Computed values

formula & symmetry & system & method & remark & calculated band gap [eV] & experimental value \\
\hline
In2Cd2O5(11-20) surface & R3m, No. 160 & 3.5 Å film & HSE06 & - & 2.22 & - \\
Y2Ni2Sn & - & (100) film, about 7 Å thick (on the ordered crystal's own axes), with Ir for the outermost Ni & vdW-DF-C09 & - & 0.00 & - \\
Bi2In3Ca(001) surface & C2/c, No. 15 & 8.9 Å film & HSE06 & - & 0.00 & - \\
CdAg2GeSeTe3(010) surface & Cm, No. 8 & 13.3 Å film & HSEsol & - & 1.06 & - \\
potassium azide(11-20) surface & R-3m, No. 166 & 4.1 Å film & PBEsol & - & 4.19 & - \\
AlGa2InP4(11-20) surface & P3m1, No. 156 & 7.8 Å film & HISS & - & 2.76 & - \\
Sn2ZrS2Se4 & Cm, No. 8 & nanosheet, 1 layer & HSE12s & - & 1.16 & - \\
HgZn3STe3 & P3m1 & (11-20) surface, 6.4 Å film & HSE06 & - & 2.47 & - \\
Al8CuRu3(010) surface & Immm, No. 71 & 8.3 Å film & r2SCAN & - & 0.00 & - \\
rhombohedral CuLaO3 & - & - & SCAN & - & 0.00 & - \\
Cs2SeF4Cl2(101) surface & I4/m, No. 87 & 17.4 Å film & HSE06 & - & 4.00 & - \\
InIrHf & P-62m, No. 189 & - & HSEsol & - & 0.00 & - \\
KScS2 & R-3m & (11-20) surface, 3.8 Å film & PBEsol & - & 2.77 & - \\
KHI2 & I4/mcm & - & HSE06 & - & 4.69 & - \\
Zn2IrGe(0001) surface & P63/mmc, No. 194 & 8.2 Å film & LDA+SOC & - & 0.00 & - \\
Bi2NiF8 & C2/m, No. 12 & nanosheet, 2 layers & BEEF-vdW & not the ground state & 1.26 & - \\
rhombohedral sodium azide & - & - & TM & - & 4.27 & - \\
ZnInGaSe2Te2 & C2 & - & HSE06 & - & 1.75 & - \\
TiHf2O6(001) surface & P42/mnm, No. 136 & 9.4 Å film & HISS & - & 5.20 & - \\
CuAu4Pd3 & C2/m, No. 12 & - & HISS & - & 0.00 & - \\
PbLa2I2 & R-3m, No. 166 & nanosheet, 1 layer & HSE06+D3 & - & 0.62 & - \\
AlGa4N3P2 & C2, No. 5 & - & GW (G₀W₀@PBEsol) & - & 2.35 & - \\
Bi2SeTe2 & C2/m, No. 12 & - & TM & - & 0.37 & Bi2SeTe2 (tetradymite, rhombohedral, R-3m): band gap 0.26 eV (powder, 300 K, diffuse reflectance FT-IR) \\
Cu3MgO4 & Cmmm, No. 65 & - & SOGGA & - & 0.00 & - \\